[PBEsol] orthorhombic ordered Ta0.25Nb0.75N (1 0 0) surface in Imm2, No. 44, 5.9 Å slab: work function φ = 3.9 eV
[vdW-DF-C09] AuCrO2 in R-3m, (11-20) surface, 4.6 Å film: ionization energy = 4.5 eV
[HSE06@PBE] orthorhombic MgZn2Te3 (1 0 0) surface in Imm2, No. 44, 4.4 Å slab: electron affinity χ = 2.7 eV
[PBEsol] hexagonal MnNiP in P-62m, No. 189, selenium at the phosphorus position (Se(P)) (next to 3 Mn and 6 Ni), 11.1% Se doping: a = 5.815 angstrom, c = 3.422 angstrom, doped-site bond distance d_avg, averaged over the 9 nearest neighbours = 2.345 angstrom, relative change in mean atomic volume = 1.718 %
[r2SCAN] monoclinic In4GaAlN6 (0 1 0) surface in Cm, No. 8, 10.2 Å slab: specific surface energy = 1.7 J/m²
[PBE] MoSSe, neutral sulfur monovacancy (V(S)) in a sheet, 36 atoms/cell (remark: doubtful): electron affinity χ = 4.1 eV
[PET-OMat-S (machine-learned potential)] orthorhombic Hf2NbC3 in Immm, No. 71: Voigt–Reuss–Hill shear modulus = 177.6 GPa, Young's modulus E in the Hill approximation = 429.8 GPa, highest phonon frequency at q = 0 for the cell used in the calculation = 635.7 cm^-1, mixing energy relative to HfC and NbC in the Fm-3m structure = -23.04 meV/atom, VRH Poisson's ratio = 0.210, longitudinal sound velocity vl (polycrystalline) = 6.600 km s⁻¹
[PBEsol] zinc-blende InSb in F-43m: ΔHf = -0.1 eV/atom; vs experiment: formation enthalpy -30.5 kJ/mol, or -0.158 eV/atom
[rev-vdW-DF2] monoclinic AlBN2 in Cm, No. 8, neutral boron antisite on the aluminum site (B(Al)), 32-atom host supercell, chemical potentials taken from the elemental phases: ΔEf = 1.2 eV
[PET-OMat-S (machine-learned potential)] monoclinic Sr4Ca4Sn3Ge in Pm, No. 6: bulk modulus B0 = 28 GPa
[r2SCAN] tetragonal CaZnBiF (1 0 0) surface in P4/nmm, No. 129, 8.4 Å slab: ionization energy = 2.8 eV
[LDA] monoclinic V3IrO8 in P2/m, No. 10: N(E) within ~0.4 eV of EF = 0.584 states/eV per atom, spin polarization around the Fermi energy = 36.21 %, max. atomic spin moment ms = 0.614 μ_B
[r2SCAN] monoclinic Hf6ZrTiC2N6 in Pm, No. 6: computed band gap = 0.0 eV
[PBE] trigonal Ni2In3 in P-3m1, No. 164: ΔHf = -0.2 eV/atom; vs experiment: formation enthalpy -104 kJ/mol (at 298 K)
[PBEsol] cubic ZnCdCr4S8 in F-43m, No. 216: magnetic moment = 0.9 Bohr magnetons per atom
[rVV10] rhombohedral VTaC2 in R-3m, No. 166, neutral vanadium monovacancy (v(V)), 28 atoms/cell: N(E) within ~0.4 eV of EF = 0.385 states/eV per atom
[r2SCAN] tetragonal Pd4Se (0 0 1) surface in P-42_1c, No. 114, 11.3 Å slab: specific surface energy = 1.3 J/m²
[PBEsol] monoclinic Mg4Zn4TeSe7 in Pm, No. 6: directionally averaged hole effective mass (harmonic mean) = 0.452 m_e
[PBE+U+D3(BJ)] rhombohedral InCu3O2 (0001) surface in R-3m, No. 166, 9.8 Å slab: computed band gap = 0.6 eV
[PBEsol] CaMg2, slab cut parallel to the (10-10) plane, thickness ≈ 11 Å, Y substituted for the outermost Ca (remark: doubtful): N(E) within ~0.2 eV of EF = 0.906 states/eV per atom
[LDA] hexagonal TiPdGe in P-62m, No. 189: computed band gap = 0.0 eV
[r2SCAN+D3(BJ)] In6Te3SeS2, 2D form (remark: doubtful): ionization energy = 5.9 eV
[PBEsol] monoclinic La3YO6 in Cm, No. 8, nitrogen at the oxygen position (N(O)) (site 5 of 6), 16.7% N doping: total spin moment per cell = 1 μ_B, max. atomic spin moment ms = 0.448 μ_B
[LDA] orthorhombic InGa2As3 (1 0 0) surface in Imm2, No. 44, 8.1 Å slab: ionization energy = 5.1 eV
[AM05] triclinic K4TiO4 in P-1, No. 2: computed band gap = 3.4 eV
[PBE] tetragonal YIrCoSi2 in I-4m2, No. 119, neutral yttrium antisite on the cobalt site (Y(Co)), 25 atoms/cell: N(E) within ~0.4 eV of EF = 0.467 states/eV per atom
[PBEsol] CaF2-type NiSi2 (1 1 1) surface, 18.7 Å slab: mean NN distance = 2.318 angstrom, slab thickness between the outermost nuclei = 16.88 angstrom, shortest interatomic contact = 2.291 angstrom
[PBEsol] R8 Si (10-11) surface in R-3, No. 148, hydrogen-terminated film, 10.4 Å thick: ionization energy = 4.3 eV
[PBEsol] ScIn3, slab cut parallel to the (111) plane, thickness ≈ 13 Å, Ga substituted for the outermost In: mean NN distance = 3.022 angstrom, z_max − z_min of the atomic positions = 10.21 angstrom, distance from a substituted site to the nearest host atom in the film = 3.047 angstrom
[LDA] hexagonal GaS in P6_3mc, No. 186, 2D form, number of layers: 2: ionization energy = 5.9 eV; vs experiment: GaS (P63/mmc): ionisation energy 6.5 eV (ultraviolet photoemission in ultrahigh vacuum)
[PBEsol] tetragonal SrCaRu2O6 in I-42m, No. 121: N(E) within ~0.4 eV of EF = 0.591 states/eV per atom, spin polarization around the Fermi energy = -19.20 %, max. atomic spin moment ms = 0.817 μ_B
[LDA] W (1 1 1) surface, 4.6 Å slab (remark: doubtful: it includes the strain energy of another functional's geometry): specific surface energy = 3.9 J/m²; vs experiment: W (Im-3m): mean surface energy 2.9 J/m² (crystal-vapour)